Calculated properties

Calculations on Mg5PaN5 (#12) with r2SCAN yield a r2SCAN gap without the coupling of 0.14 eV.

With r2SCAN, we obtain for Ca5Sn2As6 (#55) a r2SCAN gap without the coupling of 0.56 eV.

With r2SCAN, we obtain for CeAg2ZnF8 (#2) a r2SCAN gap without the coupling of 0.62 eV.

Calculations on Sr3Sc2O5Br2 (#139) with r2SCAN yield a r2SCAN gap without the coupling of 4.62 eV.

With r2SCAN, we obtain for PbCuScSe3 (#63) a r2SCAN gap without the coupling of 0.99 eV.

Calculations on Ba3SeS2 (#164) with r2SCAN yield a r2SCAN gap without the coupling of 2.43 eV.

Calculations on YTiF7 (#14) with r2SCAN yield a r2SCAN gap without the coupling of 4.95 eV.

With r2SCAN, we obtain for RaCa2As2 (#164) a r2SCAN gap without the coupling of 1.81 eV.

Calculations on CsSrGaS3 (#63) with r2SCAN yield a r2SCAN gap without the coupling of 2.17 eV.

Calculations on AgPtGaO4 (#74) with r2SCAN yield a r2SCAN gap without the coupling of 1.07 eV.

With r2SCAN, we obtain for Tl2HfW3O12 (#166) a r2SCAN gap without the coupling of 3.06 eV.

Calculations on BaAgSeI (#166) with r2SCAN yield a r2SCAN gap without the coupling of 1.89 eV.

Calculations on Lu2PbAt2 (#164) with r2SCAN yield a r2SCAN gap without the coupling of 0.27 eV.

Calculations on Cs2SrCu2H6 (R-3m) with r2SCAN yield a r2SCAN gap without the coupling of 1.96 eV.

Calculations on C13H10F3N3O2 (#2) with r2SCAN yield a r2SCAN gap without the coupling of 2.52 eV.

Calculations on RbZn4As3 (#123) with r2SCAN yield a r2SCAN gap without the coupling of 0.30 eV. Experimentally, it has a band gap of 0.58 eV (polycrystal, Arrhenius fit of intrinsic resistivity above 595 K).